First-principles data

Q: What does r²SCAN give for BaPd2Ga in R-3m, no. 166?
A: The cell length a is 4.421 angstrom, the density is 7.367 g cm⁻³, the mean distance to the closest neighbouring atom is 2.774 angstrom and the maximum first-shell Ba–neighbour separation r_max is 3.786 angstrom.

Experimentally, C8H18N2O4 (C2/m) has a = 13.17, b = 7.182, c = 5.798 Å (single crystal, 298 K, single-crystal X-ray diffraction, on the paper's own axes).
Q: What does r²SCAN+D3(BJ) give for C8H18N2O4 in C2/m, no. 12?
A: The cell length a is 13.35 angstrom, the unit-cell edge length b is 6.847 angstrom, the length of lattice vector c is 5.717 angstrom, the density is 1.342 g cm⁻³, the mean distance to the closest neighbouring atom is 1.118 angstrom and the conventional unit cell angle β is 102.3 degrees.

Q: What does r²SCAN give for Zn2Ga3AlO8 in R-3m, no. 166?
A: The cell length a is 5.874 angstrom, the length of lattice vector c is 14.27 angstrom, the density is 5.785 g cm⁻³, the mean distance to the closest neighbouring atom is 1.948 angstrom, the shortest Ga–neighbor distance in the first coordination shell is 1.979 angstrom and the maximum first-shell Ga–neighbour separation r_max is 1.996 angstrom.

Q: What does PBEsol give for Co4Pt5Zn in P4/mmm?
A: The cell length a is 2.684 angstrom, the length of lattice vector c is 18.24 angstrom, the density is 16.14 g cm⁻³ and the mean distance to the closest neighbouring atom is 2.621 angstrom.

Q: What does r²SCAN give for W2MoCo in R-3m?
A: The cell length a is 2.724 angstrom, the length of lattice vector c is 27.91 angstrom, the density is 14.51 g cm⁻³ and the mean distance to the closest neighbouring atom is 2.691 angstrom.

Task: estimate the r²SCAN result for CaCuZn2Se4 in I-42m.
Answer: cell length a 5.766 angstrom, length of lattice vector c 12.00 angstrom, density 4.580 g cm⁻³, mean distance to the closest neighbouring atom 2.479 angstrom, shortest Cu–neighbor distance in the first coordination shell 2.416 angstrom and maximum first-shell Cu–neighbour separation r_max 2.416 angstrom

Q: What does r²SCAN give for Sn4GeSiC2 in Pm?
A: The cell length a is 6.442 angstrom, the unit-cell edge length b is 3.932 angstrom, the length of lattice vector c is 7.109 angstrom, the density is 5.530 g cm⁻³, the mean distance to the closest neighbouring atom is 2.138 angstrom and the conventional unit cell angle β is 90.84 degrees.

Q: What does PBEsol give for Pb3ZnS3Se in R3m, no. 160?
A: The cell length a is 4.036 angstrom, the length of lattice vector c is 40.15 angstrom, the density is 7.583 g cm⁻³ and the mean distance to the closest neighbouring atom is 2.828 angstrom.

Q: What does PBEsol give for MnFePtNi in P4mm, no. 99 (P = 12 GPa) (remark: not the ground state; doubtful: the cell's symmetry or starting geometry may have kept it from a lower structure)?
A: The cell length a is 3.022 angstrom, the length of lattice vector c is 5.092 angstrom, the density is 13.02 g cm⁻³, the mean distance to the closest neighbouring atom is 2.372 angstrom, the shortest Ni–neighbor distance in the first coordination shell is 2.408 angstrom and the maximum first-shell Ni–neighbour separation r_max is 3.022 angstrom.

As measured, CH4N2S (P21/c) has a = 4.237, b = 7.145, c = 13.009 Å (300 K, synchrotron X-ray powder diffraction, on the paper's own axes). As measured, CH4N2S (P21/c) at ambient pressure has a density of 1305 kg/m³ (293 K).
Task: estimate the HSE06+D3 result for CH4N2S in P21/c (at 2 GPa).
Answer: cell length a 3.833 angstrom, unit-cell edge length b 6.801 angstrom, length of lattice vector c 13.08 angstrom, density 1.491 g cm⁻³, mean distance to the closest neighbouring atom 1.139 angstrom and shortest S–neighbor distance in the first coordination shell 1.617 angstrom

Q: What does HSE06 give for Sr2SnS3 in C2/c?
A: The cell length a is 13.39 angstrom, the unit-cell edge length b is 6.022 angstrom, the length of lattice vector c is 8.455 angstrom, the density is 4.005 g cm⁻³, the mean distance to the closest neighbouring atom is 2.862 angstrom and the conventional unit cell angle β is 108.4 degrees.

Q: What does PBEsol give for Ir2CoZn in C2/m, no. 12 (parallel (FM) spin order)?
A: The cell length a is 8.555 angstrom, the unit-cell edge length b is 2.680 angstrom, the length of lattice vector c is 4.635 angstrom, the density is 16.17 g cm⁻³ and the mean distance to the closest neighbouring atom is 2.569 angstrom.

Task: estimate the r²SCAN result for HfZrTa2NbC5 in Imm2 (+3% biaxial strain in the (001) plane).
Answer: cell length a 3.311 angstrom, unit-cell edge length b 4.679 angstrom, length of lattice vector c 15.84 angstrom, density 10.62 g cm⁻³, mean distance to the closest neighbouring atom 2.274 angstrom and shortest Ta–neighbor distance in the first coordination shell 2.253 angstrom

Q: What does PBEsol give for MnNi6Ga in P4/mmm, no. 123 (uniaxial [001] strain of -0.8%)?
A: The cell length a is 3.537 angstrom, the length of lattice vector c is 6.931 angstrom, the density is 9.129 g cm⁻³, the mean distance to the closest neighbouring atom is 2.471 angstrom, the shortest Ni–neighbor distance in the first coordination shell is 2.467 angstrom and the maximum first-shell Ni–neighbour separation r_max is 2.501 angstrom.

Q: What does r²SCAN give for La2Co2NiPt in Pmma, no. 51 (Pmma ordering, 0% unlike pairs)?
A: The cell length a is 4.062 angstrom, the unit-cell edge length b is 8.235 angstrom, the length of lattice vector c is 7.364 angstrom, the density is 8.756 g cm⁻³ and the mean distance to the closest neighbouring atom is 2.590 angstrom.

Task: estimate the HSE06 result for GaAl3P2Sb2 in Amm2, no. 38.
Answer: cell length a 4.106 angstrom, unit-cell edge length b 8.211 angstrom, length of lattice vector c 11.65 angstrom, density 3.856 g cm⁻³, mean distance to the closest neighbouring atom 2.473 angstrom and shortest P–neighbor distance in the first coordination shell 2.425 angstrom